Simulation summary

monoclinic Ta<sub>3</sub>Li<sub>2</sub>NaO<sub>6</sub> (Cm) by GAM (remark: doubtful) → electron effective mass m* 1.18 m_e
trigonal Co<sub>4</sub>Cu<sub>3</sub>Ge<sub>2</sub> (P-3m1) by HSE06 → calculated band gap 0.00 eV
monoclinic ordered Hf<sub>0.5</sub>Ti<sub>0.5</sub>Se<sub>2</sub> (P2/m), biaxially strained by -1% in the (100) plane by LDA → volume per atom 21.2 Å3/atom
NbW3VC5 (P3m1) by r2SCAN → ρ<sub>ab</sub> (phonon-limited, 300 K) 41.86 uOhm cm, phonon-induced electrical resistivity in the c direction at room temperature 248.9 uOhm cm, electron-phonon interaction constant lambda 0.861, electronic mean free path at room temperature 3.915 nm
orthorhombic Pb<sub>4</sub>MgS<sub>5</sub> (Immm) by PET-OMAD-S (machine-learned potential) → incompressibility 55 GPa
rhombohedral CdBa<sub>2</sub>TeO<sub>6</sub> (R-3) by DD-RSH-CAM → calculated band gap 4.27 eV; vs expt.: CdBa2TeO6 (I4/m): band gap 3.3 eV (powder, diffuse reflectance)
cubic CuWTa<sub>2</sub> (Fm-3m) by r2SCAN+SOC → density of states N(E) averaged over approximately E<sub>F</sub> ± 0.2 eV 0.795 states/eV per atom
monoclinic SrBaGe<sub>4</sub>P<sub>4</sub> (P2/m) by r2SCAN+rVV10 → ΔH<sub>mix</sub> relative to SrGe<sub>2</sub>P<sub>2</sub> (R-3m) and BaGe<sub>2</sub>P<sub>2</sub> (R-3m) 3.398 meV atom⁻¹
tetragonal ordered Ge<sub>0.25</sub>Si<sub>0.75</sub> (P-4m2), biaxially strained by -0.75% in the (001) plane by PBEsol (remark: without LO-TO splitting) → ω<sub>max</sub>(Γ) 491 cm^-1; vs expt.: Ge0.25Si0.75 (diamond-type random alloy, Fd-3m): highest zone-centre phonon 502 cm⁻¹ (film, 300 K, Raman scattering)
monoclinic Ag<sub>3</sub>CuNi (Cm) by MACE-MPA-0 (machine-learned potential) (remark: without LO-TO splitting) → ω<sub>max</sub>(Γ) 177 cm^-1
rhombohedral ordered BaGa<sub>0.5</sub>Al<sub>0.5</sub> (R3m), biaxially strained by +1.5% in the (0001) plane by HSE06 → strain energy 3.860 meV atom⁻¹, avg. in-plane stress (+ = tension) 0.986 GPa
tetragonal PtNiMo<sub>2</sub>Ti<sub>8</sub> (I4/mmm), biaxially strained by -0.75% in the (100) plane by HSE06 → volume per atom 15.5 Å3/atom
cubic CuIrZrMg (F-43m) by r2SCAN → formation energy per atom -0.50 eV per atom
triclinic Au<sub>2</sub>HPS<sub>4</sub> (P1) by PBEsol → electron effective mass m* 0.81 m_e
tetragonal Cu<sub>2</sub>PdCoN (P4/mmm) by SCAN+rVV10 → spin polarisation near the Fermi level -78.44 %, maximum local spin moment 1.614 μB
monoclinic ordered TiTe<sub>2.5</sub>S<sub>0.5</sub> (Pm) by r2SCAN+D3(BJ) → formation energy per atom -0.67 eV per atom
tetragonal Fe<sub>4</sub>LaSr<sub>3</sub>C<sub>4</sub> (I4mm), cell parameters taken from Ca<sub>3</sub>LaFe<sub>4</sub>C<sub>4</sub> by PBEsol → mean nearest-neighbour distance 2.234 Å, average distance from the Sr site to its 13 nearest neighbors 3.130 Å
tetragonal CdMgGe<sub>2</sub>As<sub>4</sub> (I-4), -1% uniaxial deformation along [100] by HSE06 → calculated band gap 1.06 eV
CrNi5 (Cmmm) by MACE-MPA-0 (machine-learned potential) (remark: without LO-TO splitting) → ω<sub>max</sub>(Γ) 260 cm^-1
tetragonal ScLi<sub>2</sub>BS<sub>4</sub> (I-4) by r2SCAN → lowest ω<sub>opt</sub>(Γ) (< 0 if imaginary) 114.9 cm^-1
tetragonal SnAl<sub>6</sub>ZnN<sub>8</sub> (P-42m) by r2SCAN (remark: doubtful) → m<sub>h</sub>* (harmonic average over directions) 1.115 m_e
Ca3Ga2O6 (I4/mmm), at 6 GPa by PBEsol → lowest ω<sub>opt</sub>(Γ) (< 0 if imaginary) 89.47 cm^-1, direction-averaged optical dielectric constant 4.069, polarization-averaged long-wavelength refractive index 2.017, birefringence (n<sub>e</sub> − n<sub>o</sub>) -0.043
Ba2SeH2 (I4/mmm), -1% biaxial strain in the (100) plane by HISS → calculated band gap 3.25 eV
CuO (Pnma) by r2SCAN+D3(BJ) → volume per atom 9.8 Å3/atom; vs expt.: CuO (C2/c): volume 10.13 Å³/atom (diffraction)
monoclinic Zn<sub>3</sub>LiTlO<sub>4</sub> (Cm), cell parameters taken from TlLiCd<sub>3</sub>O<sub>4</sub> by PBEsol (remark: doubtful: a control may not isolate what it is meant to, or may not be quite as described) → calculated lowest direct band-gap energy E<sub>dir</sub> 1.915 eV
monoclinic ordered InSe<sub>0.25</sub>S<sub>0.75</sub> (Cm) by LDA → m<sub>h</sub>* (harmonic average over directions) 0.168 m_e
orthorhombic AlAg<sub>2</sub>Sr<sub>2</sub> (Immm) by r2SCAN → lowest ω<sub>opt</sub>(Γ) (< 0 if imaginary) 77.32 cm^-1
NbC (Cmcm) by HSEsol → volume per atom 11.9 Å3/atom; vs expt.: NbC (Fm-3m): volume 11.16 Å³/atom (diffraction)
tetragonal Cu<sub>4</sub>S<sub>3</sub>O (I-42m), pressure: 5 GPa by HSE06 (remark: without LO-TO splitting) → ω<sub>max</sub>(Γ) 439 cm^-1
TeBr3 (Cm) by LC-ωPBE → calculated band gap 7.31 eV
monoclinic ordered Sn<sub>2</sub>Se<sub>1.5</sub>S<sub>1.5</sub> (P2/m) by LDA → volume per atom 23.1 Å3/atom
monoclinic In<sub>2</sub>AlMgSr<sub>2</sub> (Cm) by HSE06 → volume per atom 29.1 Å3/atom